Computed values

Crystal & Symmetry & measured & Functional & Result \\
\hline
MnNbVSe$_{4}$ & No. 8 & - & r²SCAN & Drude plasma frequency 0.40 eV; RMS Fermi velocity 0.99 ×10⁵ m/s; ρ·λ 354 ×10⁻¹⁶ Ω m²; minimum plasma energy ħω_p 0.36 eV; largest principal plasma frequency 0.43 eV; figure of merit ρλ along the optimal transport axis 315 ×10⁻¹⁶ Ω m² \\
Rb$_{2}$Y$_{2}$PaS$_{6}$ & No. 12 & - & r2SCAN+rVV10 & closest Pa–S contact distance 2.74 Å; closest Y–S contact distance 2.75 Å; closest Rb–S contact distance 3.33 Å \\
Na$_{3}$In$_{3}$VCl$_{8}$ & No. 166 & - & r2SCAN+U+rVV10 shifted to the HSE06 gap & calculated excess of the optical onset over the energy gap 0.63 eV; lowest photon energy with direct absorption coefficient α$_{dir}$ ≥ 10 μm⁻¹ 3.79 eV; absorption coefficient at 589 nm from direct transitions 0.00 per μm; photovoltaic efficiency limit of a 0.5 μm film from direct optical transitions 5.9 % \\
Y2MnNi4Ge3 & P-4m2 & - & r²SCAN & Drude plasma frequency 2.75 eV; RMS Fermi velocity 2.72 ×10⁵ m/s; ρ·λ 18.9 ×10⁻¹⁶ Ω m²; minimum plasma energy ħω_p 1.54 eV; largest principal plasma frequency 3.19 eV; figure of merit ρλ along the optimal transport axis 14.2 ×10⁻¹⁶ Ω m² \\
C$_{26}$H$_{32}$N$_{2}$O$_{8}$ & No. 2 & - & r2SCAN+rVV10 & conduction-band effective mass 6.30 m_e \\
Tl$_{2}$AuCl$_{4}$ & No. 123 & - & r2SCAN+rVV10 shifted to the HSE06 gap & calculated excess of the optical onset over the energy gap 0.04 eV; lowest photon energy with direct absorption coefficient α$_{dir}$ ≥ 10 μm⁻¹ 1.79 eV; absorption coefficient at 589 nm from direct transitions 0.18 per μm; photovoltaic efficiency limit of a 0.5 μm film from direct optical transitions 10.5 % \\
La$_{6}$FeGe$_{2}$ & No. 189 & - & r²SCAN & electronic density of states at the Fermi level N(E$_{F}$) 0.75 per eV per atom \\
LaCrF6 & Fm-3m & - & HSE06 & calculated direct gap E$_{g}$^dir 6.01 eV \\
Rh$_{6}$PdPt & No. 123 & - & r²SCAN & electronic density of states at the Fermi level N(E$_{F}$) 1.61 per eV per atom \\
MnPd$_{5}$Au$_{6}$ & No. 65 & - & r²SCAN & mean net atomic charge of Mn from Bader analysis 1.09 e; mean net atomic charge of Pd from Bader analysis 0.01 e; mean net atomic charge of Au from Bader analysis -0.19 e \\
ScNbSb & No. 62 & - & r²SCAN & σ$_{abs}$/V for a small spherical nanoparticle in water at λ = 400–700 nm 14 μm²/μm³; σ$_{abs}$/V for a small spherical nanoparticle in water at λ = 700–1350 nm 4.8 μm²/μm³ \\
MgGaCrS$_{4}$ & No. 74 & - & HSE06 & calculated direct gap E$_{g}$^dir 2.34 eV \\
KTl$_{3}$In$_{2}$Cl$_{6}$ & No. 12 & - & r2SCAN+rVV10 shifted to the HSE06 gap & lowest photon energy with direct absorption coefficient α$_{dir}$ ≥ 1 μm⁻¹ 2.88 eV; calculated excess of the optical onset over the energy gap 0.03 eV; lowest photon energy with direct absorption coefficient α$_{dir}$ ≥ 10 μm⁻¹ 3.50 eV; absorption coefficient at 589 nm from direct transitions 0.00 per μm; photovoltaic efficiency limit of a 0.5 μm film from direct optical transitions 5.9 % \\
gadolinium ferrite & Pnma, No. 62 & band gap 2.21 eV (powder, UV-vis absorption) & HSE06 & calculated direct gap E$_{g}$^dir 3.65 eV \\
Fr6Co2O5 & Cm & - & r2SCAN+U+rVV10 & calculated band gap 1.4 eV \\
KTl & No. 194 & - & r²SCAN & reflectance at 450 nm 43 %; reflectance at 550 nm 66 %; reflectance at 633 nm 65 %; reflectance at 650 nm 64 % \\
La$_{2}$Sn & No. 139 & - & r²SCAN & lightness (L*) 79; a* value 2; yellowness (b*) -2; C* value in CIELAB color space 3 \\
Sr$_{2}$Zn$_{4}$Sn$_{3}$Bi & No. 115 & - & r²SCAN & reflectance at 450 nm 58 %; reflectance at 550 nm 59 %; reflectance at 633 nm 56 %; reflectance at 650 nm 55 % \\
BiMoO$_{4}$ & No. 30 & - & r2SCAN+U & bulk/shear modulus ratio 2.63; speed of sound (longitudinal) 4.67 km s⁻¹; transverse elastic wave velocity v$_{t}$ 2.34 km s⁻¹; Debye-averaged speed of sound 2.63 km s⁻¹; characteristic Debye temperature Θ 332 K; minimum lattice thermal conductivity 0.94 W/m-K \\
C$_{2}$H$_{30}$MgO$_{18}$S$_{2}$ & No. 148 & - & r2SCAN+rVV10 shifted to the HSE06 gap & RI (long-wavelength limit) 1.44; ε$_{∞}$ 2.08; real refractive index (589 nm) 1.45; birefringence Δn at long wavelengths 0.003; optical anisotropy Δn (589 nm) 0.003; Abbe value 81 \\
UBaNaN₃ & C2/c & - & r²SCAN & electron DOS effective mass 5.3 m_e; CB effective density of states at room temperature 3.1e+20 cm⁻³; energy offset of the second conduction band from the first 0.22 eV; effective mass of a hole (m*$_{h}$) 2.3 m_e; m$_{dh}$* 2.4 m_e; hole effective density of states (Nv) at room temperature 9.4e+19 cm⁻³ \\
Y$_{2}$Sc$_{2}$Ge$_{2}$C & No. 139 & - & r²SCAN & mean net atomic charge of Y from Bader analysis 1.72 e; mean net atomic charge of Sc from Bader analysis 1.59 e; mean net atomic charge of Ge from Bader analysis -2.20 e; mean net atomic charge of C from Bader analysis -2.23 e \\
Sr2ScGaSe5 & Cmc21 & - & r2SCAN+rVV10 & hole effective mass along b 0.71 m_e; a-axis hole mass m$_{h}$,a 1.8 m_e; hole eff. mass (c direction) 2.0 m_e \\
HfMo$_{3}$Fe$_{8}$ & No. 156 & - & r²SCAN & electric field gradient (EFG) V$_{zz}$ at hafnium nuclei 1.44 ×10²¹ V/m²; η$_{Q}$(Hf) 0.00; magnitude of C$_{Q}$(Hf) 117 MHz; highest-frequency Hf NQR line 25.2 MHz \\